Calculated properties

We ran r2SCAN meta-GGA on orthorhombic Al3 Co1 Cu1 Ni1 in Cmcm, No. 63 (at 6 gigapascals) and found that its volume is 11.8 Å³ per atom.
When NbSiC2 in R3m is calculated with MACE-MPA-0 (machine-learned potential), the volume is 12.7 Å³ per atom.
When cubic Ag1 W1 in Pm-3m, No. 221 (at 4 gigapascals) is calculated with EAM (force field), the volume is 16.3 Å³ per atom.
We ran DFT (PBE) on wurtzite copper(I) hydride and found that its volume is 8.2 Å³ per atom. Experimentally, it has a volume of 8.36 Å³/atom (diffraction).
When monoclinic As1 La5 N4 in C2/m, No. 12 is calculated with DFT (PBEsol), the volume is 20.4 Å³ per atom.
We ran PET-MAD-S 1.6 (machine-learned potential) on tetragonal Cd1 Pb1 Se3 Sn1 in I4mm, No. 107 and found that its volume is 27.0 Å³ per atom.
We ran DFT (PBEsol) on orthorhombic Hf1 Nb2 O9 Pb3 in Cmmm, No. 65 and found that its volume is 13.4 Å³ per atom.
When monoclinic Nb1 O8 Sc2 Ta1 in P2, No. 3 (uniaxial strain ∥ [001]: -2.25%) is calculated with SevenNet-0 (machine-learned potential), the volume is 11.9 Å³ per atom.
When CuO in P42/mnm is calculated with DFT (PBEsol), the volume is 11.7 Å³ per atom. Experiment gives CuO (C2/c) a volume of 9.85 Å³/atom (diffraction).
When orthorhombic Ge1 Hf2 O8 Ta1 in Pmm2, No. 25 (at 1.5 gigapascals) is calculated with DFT (PBEsol), the volume is 10.6 Å³ per atom.
When hexagonal lanthanum lutetium oxide in P6<sub>3</sub>/mmc, No. 194 (at 4 gigapascals) is calculated with PET-MAD-S 1.6 (machine-learned potential), the volume is 15.5 Å³ per atom.
When cubic Au1 In1 in Pm-3m, No. 221 is calculated with r2SCAN meta-GGA, the volume is 20.7 Å³ per atom.